Simulation summary

LDA run on AsF5 (space group I4/m, No. 87), at 2 GPa finished: cell volume per atom = 10.7 Å3/atom; vs lab value: AsF5 (P63/mmc) at ambient pressure: volume 15.42 Å³/atom (diffraction)
rSCAN run on TaVO5 (space group Cm) (remark: doubtful) finished: effective mass of electrons = 3.42 m₀
PET-OMat-S (machine-learned potential) run on YSc2N3 (space group C2/c) finished: bulk modulus B0 = 173 GPa
PBEsol run on Ag2In3 (space group C2/m), at 2 GPa (remark: doubtful: the k-mesh, or the interpolation on it, may be too coarse) finished: DOS within ~0.2 eV of EF = 0.357 states/eV per atom
PBE+D3(BJ) run on ZnSe (space group P4/nmm, No. 129), -1.5% biaxial strain in the (001) plane finished: E(ε) − E(0) = 2.535 meV/atom, average in-plane stress (tensile positive) = -1.208 GPa
PBE+SOC run on B2 AlCo (space group Pm-3m, No. 221) finished: DOS within ~0.2 eV of EF = 0.376 states/eV per atom
MACE-MPA-0 (machine-learned potential) run on Bi2ZnO6 (space group Pmn2_1, No. 31), -1.2% uniaxial strain along [010] finished: E(ε) − E(0) = 0.533 meV/atom, uniaxial stress (tension positive) = -1.002 GPa
PET-OMat-S (machine-learned potential) run on PbSnSi14 (space group P-42m, No. 111) finished: E_f = 0.13 eV per atom
MACE-MPA-0 (machine-learned potential) run on SnHf (space group R-3m, No. 166) finished: structural energy difference relative to the P213 form = 77.00 meV/atom
PBEsol run on Co11Rh (space group Pmm2, No. 25) finished: magnetic moment per atom = 1.50 μB/atom
LDA run on ordered Na0.5Li0.5GeTaO5 (space group C2, No. 5), at 2 GPa finished: computed VBM–CBM gap = 3.33 eV
PBE run on ordered W0.5Mo0.5 (space group Cmmm, No. 65), +0.75% biaxial strain in the (010) plane finished: maximum first-shell bond length around tungsten = 2.766 Å, out-of-plane strain ε⊥ for the (010) orientation = -0.670 %
PBEsol run on ZrO2 (space group P42/nmc), +2% uniaxial strain along [001] finished: E(ε) − E(0) = 3.674 meV/atom, uniaxial stress (tension positive) = 5.323 GPa
PET-OMat-S (machine-learned potential) run on ordered PbHf0.5Zr0.5O3 (space group P4mm, No. 99) finished: cell volume per atom = 14.7 Å3/atom
revPBE run on TaAlSr2O6 (space group P4/mmm, No. 123), +1.2% shear strain between [001] and [100] (remark: doubtful) finished: effective mass of electrons = 0.43 m₀
PBEsol run on Sn2Cu3Ag3 (space group Pmm2, No. 25), -0.75% biaxial strain in the (001) plane finished: cell volume per atom = 16.1 Å3/atom